DFT results

* SiSbI [#156]: WC theoretical band gap 0.00 eV
* wurtzite aluminum nitride [#186]: B3LYP theoretical band gap 6.15 eV; vs experiment: band gap = 6.2 eV (wurtzite, 300 K, direct)
* Pb2HfTiO6 [P4/mmm]: HSEsol theoretical band gap 2.77 eV
* Ru2IrNi [#187]: vdW-DF2 theoretical band gap 0.00 eV
* Cs2LiSbCl6 [I4/mmm]: HSE06@PBE theoretical band gap 3.78 eV
* ordered Ga0.5Al1.5O3 [#6]: GLLB-SC theoretical band gap 6.00 eV; vs experiment: Ga0.5Al1.5O3 (alloy, R-3c): band gap = 7.88 eV (film, XPS energy-loss onset)
* GeSb2S4, free-standing 2D crystal: HSE06@PBE theoretical band gap 0.55 eV
* LaBiRu2O6 [#123]: DFT (PBEsol) theoretical band gap 0.00 eV